First-principles data

## paraguanajuatite (Bi2Se3), ε_[11-20] = -1.2%, uniaxial
GFN1-xTB (tight binding) results
remark: without LO-TO splitting
ω_max(Γ): 209 cm-1
expt.: unstrained Bi2Se3 (R-3m): highest zone-centre phonon = 174.5 cm⁻¹ (single crystal, Raman scattering)

## Ga3In3SSe5 in No. 8, (001) plane strained biaxially by +1%
SevenNet-0+D3(BJ) (machine-learned potential) results
remark: without LO-TO splitting
ω_max(Γ): 284 cm-1